formula	space group	system	method	remark	volume per atom [Å³/atom]	observed
LiMgIr<sub>4</sub>Sn<sub>4</sub>	Pmm2	-0.75% biaxial strain in the (001) plane	PBEsol	-	18	-
Mo<sub>2</sub>Ni	I4/mcm	+0.8% biaxial strain in the (001) plane	EAM (force field)	-	14	-
MgPt<sub>4</sub>PdSb	P4/mmm	-0.75% biaxial strain in the (001) plane	MACE-MPA-0 (machine-learned potential)	-	17	-
CZGeS	No. 39	-	PET-OMat-S (machine-learned potential)	-	19	-
Hg<sub>2</sub>RhAl<sub>3</sub>	R-3m	at 10 GPa	PET-OMat-S (machine-learned potential)	-	16	-
TaNbC2	P-6m2	at 5 GPa	PBEsol	-	11	-
cubic BaTiO3	Pm-3m	at 8 GPa	PBEsol	-	12	BaTiO3 (Pm-3m) at ambient pressure: volume 12.89 Å³/atom (diffraction)
C<sub>2</sub>H<sub>6</sub>Zn	P2<sub>1</sub>/c	-	r2SCAN+D3(BJ)	-	9	volume 10.61 Å³/atom (150 K, diffraction)
Ba2CoPO6	Fm-3m	no spin	PBEsol	-	11	-
Hf<sub>4</sub>Fe<sub>4</sub>Cu<sub>2</sub>Rh<sub>2</sub>AlIn<sub>3</sub>	Fmm2	+0.5% biaxial strain in the (001) plane	CHGNet 0.3.0 (machine-learned potential)	-	16	-
Ba<sub>4</sub>SnF<sub>10</sub>	I4/m	-	HSE06	-	19	-
Sc3PtAu2	P4/mmm	-	PBEsol	-	18	-
K<sub>2</sub>TiN<sub>2</sub>	P-3m1	+2.4% biaxial strain in the (0001) plane	PBEsol	-	19	-
nickel (Ni)	-	-	PBEsol	-	10	volume 10.94 Å³/atom (293 K, diffraction)
Au<sub>5</sub>Zn<sub>4</sub>Ge	P4/mmm	-	PBEsol	-	16	-
GaAl4N2As3	I-4m2	at 12 GPa	HISS	-	15	-
Ba<sub>2</sub>PdNiSb<sub>2</sub>	P-6m2	-1.2% biaxial strain in the (0001) plane	HSE06	-	29	-
CaCuAsF	P4/nmm	+0.5% uniaxial strain along [100]	r2SCAN	-	16	-
titanium disulphide (TiS<sub>2</sub>)	R-3m	at 3 GPa	LDA	-	18	TiS2 (C2/m) at ambient pressure: volume 39.12 Å³/atom (diffraction)
LiGeBiS<sub>3</sub>	P3m1	-	PBEsol	-	20	-
Ti<sub>2</sub>TaC	P6<sub>3</sub>/mmc	-	HSE06	-	14	-
Ca<sub>2</sub>CuAgMnO<sub>2</sub>S<sub>2</sub>	I-4m2	-	r2SCAN	-	16	-
ordered HgS0.25Se0.25Te0.5	C2	-	PET-OMat-S+D3(BJ) (machine-learned potential)	-	31	-
CaZrPb<sub>2</sub>O<sub>6</sub>	P4mm	-	r2SCAN	-	15	-
MgCdSe<sub>2</sub>	P-6m2	-	LDA	-	25	-
ScTa<sub>2</sub>Ga<sub>4</sub>	I4/mmm	+0.75% biaxial strain in the (001) plane	r2SCAN	-	17	-
Mg2Al2MnS6	C2/m	-	BEEF-vdW	-	18	-
Sc<sub>3</sub>FeO<sub>6</sub>	Cmc2<sub>1</sub>	-	PBEsol	not the ground state	11	-
NaCuSe	P6<sub>3</sub>/mmc	-	SevenNet-l3i5 (machine-learned potential)	-	20	NaCuSe (P4/nmm): volume 19.11 Å³/atom (diffraction)
plumbic oxide (PbO<sub>2</sub>)	I4<sub>1</sub>/amd	-	r2SCAN	-	16	PbO2 (P42/mnm): volume 13.88 Å³/atom (diffraction)
TaCu	Pm-3m	-	r2SCAN	-	15	-
C<sub>32</sub>H<sub>30</sub>O<sub>8</sub>S<sub>2</sub>	P-1	at 1.5 GPa	rVV10	-	9	C32H30O8S2 (P-1) at ambient pressure: volume 9.78 Å³/atom (100 K, diffraction)